r2SCAN+rVV10 predicts that Zr2CoNiSi2 (R-3m) has a formation enthalpy of -0.31 eV/atom.
DFT (PBEsol) gives HgGeO3 (R-3c) a volume of 10.8 Å3/atom.
r2SCAN meta-GGA predicts that LaWO4 (I41/a) has a formation enthalpy of -2.87 eV/atom.
DFT (PBEsol) predicts that TiCo6Si5 (Cmmm) has a net magnetic moment μ of 0.07 μB/atom.
HSE06 hybrid DFT gives CsRbBr2F4 (R-3m) a calculated E_gap of 5.03 eV.
MS-PBEl gives Ba2ZrSTe2Se (Immm) a formation enthalpy of -1.74 eV/atom.
HSE06 hybrid DFT gives SnSi4 (I-4m2) (-2% biaxial strain in the (001) plane) a calculated E_gap of 0.71 eV.
rVV10 predicts that C4H9P7 (P21/m) has a formation enthalpy of 0.17 eV/atom.
HSE06 hybrid DFT predicts that LiIrS2 (P-3m1) has an incompressibility of 83 GPa.
WC predicts that Ba2PtNiS6 (Fm-3m) (at 1 GPa) has a calculated E_gap of 0.00 eV.
rev-vdW-DF2 gives Ge4SF6 (R3) a formation enthalpy of -1.80 eV/atom.
N12 gives Ba5Ga5Si (P-6m2) a formation enthalpy of -0.37 eV/atom.
DFT (PBEsol) predicts that Na3AsSe3 (R3c) has a conduction-band effective mass of 0.91 m_e.
rVV10 predicts that C14H20CuF12N2O2 (P2/c) (at 1.5 GPa) has a volume of 8.6 Å3/atom. As measured, C14H20CuF12N2O2 (P2/c) at ambient pressure has a volume of 10.31 Å³/atom (295 K, diffraction).
LDA (VWN) predicts that CaNiO2 (P4/mmm) (remark: doubtful) has a net magnetic moment μ of 0.11 μB/atom.
HISS gives VPt2S6 (R-3) (spins alternating (10-10) planes) a largest on-site spin moment of 1.071 Bohr magnetons.
DFT (PBEsol) predicts that AuAg4Zn4 (I4/mmm) has an electronic DOS in a window of about ±0.2 eV centered on the Fermi energy of 0.281 states/eV per atom, a GH of 23.56 GPa, an isotropic Young's modulus in the Voigt–Reuss–Hill (VRH) scheme of 66.29 GPa, an elastic stiffness constant C11 of 146.9 GPa, an elastic stiffness constant C12 of 99.87 GPa and an elastic stiffness constant C13 of 115.6 GPa.
optB88-vdW gives C10H10FeN4O10 (P-1) (at 4.5 GPa) (remark: doubtful: the cells may be in different spin or electronic states, so their differences needn't come from the stated change) a largest on-site spin moment of 3.592 Bohr magnetons.
RS-DDH gives Cs2InSb (P2_1/m) (-1% uniaxial strain along [010]) a calculated E_gap of 0.96 eV.
N12 predicts that CaAl2Bi2 (R-3m) has a volume of 29.7 Å3/atom.
HSE06+D3 predicts that C7H6N2 (P2_1) (at 2 GPa) has a calculated direct band gap of 4.407 eV.
DFT (PBEsol) predicts that NaAg2VS3Se (Cm) (remark: doubtful) has a harmonic mean of the directional hole effective masses of 0.699 m_e.
DFT (PBEsol) gives Y4Cu4Se3STe4 (Pm) a harmonic mean of the directional hole effective masses of 0.322 m_e.
r2SCAN+SOC gives YLu5Ru4Ni2 (I4/mmm) an electronic DOS in a window of about ±0.4 eV centered on the Fermi energy of 0.509 states/eV per atom.